Computed values

DFT-PBEsol gives orthorhombic VTaO4 (Cmmm) (at a pressure of 20 GPa) a largest Ta–ligand distance in the first coordination shell of 1.973 angstrom and a ΔV/V of -7.135 %.
DFT-PBE predicts that monoclinic PdNiGeSi (P2_1/m) (biaxial ε_∥ = +4.5%, (001) plane) has a largest Pd–ligand distance in the first coordination shell of 2.983 angstrom and a (001) out-of-plane strain of -5.311 %.
DFT-PBE gives cubic tungsten triselenide (WSe3) (Pm-3m) a density of states within about 0.2 eV of the Fermi energy of 0.730 states/eV per atom and an average Fermi velocity of 5.687 10⁵ m/s.
Experimentally, FeF2 (P42/mnm) has a volume of 12.17 Å³/atom (diffraction). PET-OMat-S (machine-learned potential) predicts that tetragonal ferrous fluoride (FeF2) (P4_2/mnm) has a volume per atom of 12.8 Å3/atom.